{"formula": "trigonal LiNbO₃", "case": "+0.5% (112̄0) biaxial strain", "experimental value": "unstrained LiNbO3 (R3c): optical gap 3.8 eV (single crystal, approximate, absorption edge at 330 nm)", "xc": "HSE06", "calculated electronic band gap [eV]": 5.11}
{"formula": "TaNiGa", "sg": "F-43m", "xc": "HSE06", "calculated electronic band gap [eV]": 0.46}
{"formula": "ZrNH", "sg": "F-43m", "xc": "HSE06", "calculated electronic band gap [eV]": 2.69}
{"formula": "Cl₃LiZn", "sg": "Cmc2₁", "xc": "vdW-DF2", "calculated electronic band gap [eV]": 3.86}
{"formula": "ordered Zr₀.₂₅Ti₀.₂₅Hf₀.₅O₂", "sg": "Immm", "xc": "PBEsol", "calculated electronic band gap [eV]": 2.63}
{"formula": "CN₃RuTi₃", "sg": "P4mm", "case": "keeping the Ti₃NbCN₃ lattice", "xc": "HSE06", "calculated electronic band gap [eV]": 0.00}
{"formula": "S₃Se₃Sn₂Ti", "sg": "P3m1", "xc": "rVV10", "calculated electronic band gap [eV]": 0.26}
{"formula": "CdPd₂V", "sg": "P4/mmm", "case": "keeping the MgVPd₂ lattice", "xc": "HISS", "calculated electronic band gap [eV]": 0.00}
{"formula": "ordered Sr₀.₅Ca₀.₅HfN₂", "sg": "P4mm", "case": "+1.6% (001) biaxial strain, out-of-plane dimension fixed", "xc": "PBEsol", "calculated electronic band gap [eV]": 1.48}
{"formula": "HNaS", "sg": "I4/m", "xc": "HSE06", "calculated electronic band gap [eV]": 3.89}
{"formula": "Cu4TiTeS3", "sg": "Cm", "xc": "r²SCAN", "calculated electronic band gap [eV]": 1.26}
{"formula": "GaO₆Sr₂Ta", "sg": "I4/m", "xc": "PBE0", "calculated electronic band gap [eV]": 6.46}
{"formula": "LaAu2Cd2", "sg": "I4/mmm", "xc": "HSE06", "calculated electronic band gap [eV]": 0.00}
{"formula": "LaLuSSe", "sg": "Cm", "xc": "PBEsol", "calculated electronic band gap [eV]": 0.00}
{"formula": "cubic F₂Sr", "sg": "Fm3̄m", "xc": "TPSS", "calculated electronic band gap [eV]": 7.55}
{"formula": "ordered MgS₀.₅Se₀.₅", "sg": "R3̄m", "case": "-2% (0001) biaxial strain", "xc": "PBEsol+D3+SOC", "calculated electronic band gap [eV]": 1.70}
{"formula": "thortveitite-type Ge₂O₇Sc₂", "sg": "C2/m", "xc": "MS2", "calculated electronic band gap [eV]": 4.87}
{"formula": "CdSn4Te5", "sg": "I4/mmm", "xc": "optB88-vdW", "calculated electronic band gap [eV]": 0.00}
{"formula": "Al₂Ru", "sg": "Fddd", "case": "ε_[010] = +1.5%, uniaxial", "experimental value": "unstrained Al2Ru (Fddd): band gap 0.3 eV (polycrystal, 95% dense, Arrhenius fit of resistivity above 500 K)", "xc": "rev-vdW-DF2", "remark": "doubtful: the gap is so narrow that the bands may be crossed or inverted", "calculated electronic band gap [eV]": 0.13}
{"formula": "KAgZn3O4", "sg": "Cm", "case": "+1.6% biaxial strain in the (010) plane", "xc": "HSE06", "calculated electronic band gap [eV]": 1.67}
{"formula": "Cu₂GeMgSe₄", "sg": "I4̄2m", "case": "ε_[001] = -3%, uniaxial", "xc": "HSE06", "calculated electronic band gap [eV]": 1.34}
{"formula": "Cd2Hg2ZnS5", "sg": "R3m", "case": "-0.75% biaxial strain in the (0001) plane", "xc": "HSE06", "calculated electronic band gap [eV]": 1.16}
{"formula": "ordered TaSnS₃.₅Se₀.₅", "sg": "P3m1", "case": "ε_[112̄0] = -1.5%, uniaxial", "xc": "LDA", "calculated electronic band gap [eV]": 0.00}
{"formula": "ordered LiMg₀.₅Zn₀.₅N", "sg": "R3m", "case": "+4.5% shear, axes [112̄0] and [11̄00]", "xc": "DSH", "calculated electronic band gap [eV]": 3.07}